First-principles data

VAsBr (P3m1) was studied in PBE+D3(BJ), where its a equals 3.332 Å, its cell length c equals 6.043 Å, its density equals 5.881 g cm⁻³, its average nearest-neighbor distance ⟨dNN⟩ equals 2.502 Å and its mean interlayer distance equals 6.043 Å. Within GGA-PBE, a (10-11)-oriented surface of hexagonal GeSb2Te4 (d_slab = 7.5 Å) is found to have a specific surface energy of 0.21 J/m^2. Within GGA-PBEsol, a (11-20)-oriented surface of ordered Sc0.5Ga0.5N (P3m1) (d_slab = 6.7 Å) is found to have a conduction band minimum below the vacuum level of 2.47 eV. Within GGA-PBE, a (100)-oriented surface of ZrTiGeSi3 (C2) (d_slab = 8.7 Å) is found to have a work function Φ of 4.04 eV. Within PBE+rVV10L, a (010) film of Ca2AgSi (about 8 Å thick (on the ordered crystal's own axes), with Cd for the outermost Ag) is found to have a work function Φ of 3.01 eV. The (11-20) surface of BeZn2SSe2 (P3m1) (7.6 Å film) was studied in r²SCAN, where its average nearest-neighbor distance ⟨dNN⟩ equals 2.242 Å, its film thickness measured between the outermost atomic centers equals 6.454 Å and its min. internuclear distance equals 2.069 Å. A (110)-oriented surface of fcc Ca (d_slab = 5.9 Å) was studied in GGA-PBE, where its work function Φ equals 2.79 eV. Measurements on Ca (Fm-3m) find a work function of 2.87 eV (photoelectric). A sheet of HfSn2S5Se (Cm) (2 layers) was studied in LDA (remark: doubtful), where its conduction band minimum below the vacuum level equals 5.87 eV. laurionite-type HPbOBr was studied in r²SCAN, where its a equals 7.433 Å, its unit-cell parameter b equals 4.104 Å, its cell length c equals 10.08 Å, its density equals 6.569 g cm⁻³, its average nearest-neighbor distance ⟨dNN⟩ equals 1.786 Å and its min. internuclear distance equals 0.970 Å. In the lab, HPbOBr (Pnma) shows a = 7.384, b = 4.089, c = 10.01 Å (Guinier powder X-ray diffraction, on the paper's own axes) and a density of 6.721 g/cm³ (rhombic (laurionite-type, bromolaurionite), single crystal, 292 K, printed as specific gravity). Within PET-OMAD-S (machine-learned potential), ordered Sn0.875Si0.125 (P-43m) is found to have a ΔH_mix from the Fd-3m end members Si and Sn of 52.26 meV/atom. InGaSeTe (Pm) was studied in PBE+D3(BJ) (remark: doubtful: the gap is so narrow that the bands may be crossed or inverted), where its calculated band gap equals 0.06 eV. The (111) surface of Ru (Fm-3m) (8.7 Å film) was studied in WC (remark: doubtful: it includes the strain energy of another functional's geometry), where its specific surface energy equals 2.79 J/m^2. Within GGA-PBE, titanium-site antimony (Sb_Ti) (site 2 of 2) in TiSiO4 (P2) (1 in every 6 substituted) is found to have a net spin magnetic moment per cell of 1 Bohr magnetons and a maximum local spin moment of 0.152 Bohr magnetons. A (11-20)-oriented surface of GeS (R3m) (d_slab = 7.5 Å) was studied in GGA-PBE, where its ionization potential (IP) equals 5.09 eV. When GeS (orthorhombic (GeS-type, Pnma)) is measured, the ionisation energy is 5.7 eV (photoemission). Ti7PtSi8 (Pm) was studied in r²SCAN, where its near-Fermi-level density of states (DOS, window half-width ≈ 0.4 eV) equals 0.532 states/eV per atom. Within r²SCAN, a neutral indium-site vacancy (V_In) (next to 8 In and 2 Ni) in KNi2In9 (P6/mmm) (24-atom supercell) is found to have a near-Fermi-level density of states (DOS, window half-width ≈ 0.4 eV) of 0.302 states/eV per atom. Ga substituting for Sn (site 3 of 5) in Sn5Ge4Si (Cm) (1 in 15) was studied in GGA-PBEsol, where its substitution energy equals -0.19 eV. Within LDA, BiCuSeO (P4/nmm) is found to have an a of 3.866 Å and a cell length c of 8.816 Å. When it is measured, a = 3.926, c = 8.925 Å (tetragonal layered, XRD refinement). Within GGA-PBE, InGaN2 (Pmn21) is found to have a formation energy of -0.11 eV atom⁻¹. Within GGA-PBE, In3Ga3AsSb5 (Cm) is found to have a formation energy of -0.14 eV atom⁻¹. Within r2SCAN+rVV10, a thin film exposing the (100) face of ordered GaAs0.4Sb0.6 (thickness ≈ 8 Å, indexed as {110} in the underlying cubic cell, P substituted for the outermost As) is found to have a conduction band minimum below the vacuum level of 3.98 eV. Within GGA-PBEsol, oxygen-site nitrogen (N_O) in tetragonal rutile SnO2 (1 in every 16 substituted) is found to have an a of 4.791 Å, a cell length c of 3.224 Å, an average distance from the impurity site to the 3 nearest atoms of 2.108 Å and a change in cell volume per atom of 0.988 %. A (0001)-oriented surface of alpha-quartz SiO2 (P3221) (d_slab = 9.1 Å) was studied in GGA-PBE (remark: doubtful: it includes the strain energy of another functional's geometry), where its specific surface energy equals 2.25 J/m^2. As measured, SiO2 (quartz, P3121) has a mean surface energy of 0.78 J/m² (powder). Carbon-site chlorine (Cl_C) (next to 1 Nb, 4 Ta and 1 Ti) in Ta2Nb3TiC6 (Pm) (x_Cl = 16.7%) was studied in LDA, where its near-Fermi-level density of states (DOS, window half-width ≈ 0.4 eV) equals 0.435 states/eV per atom.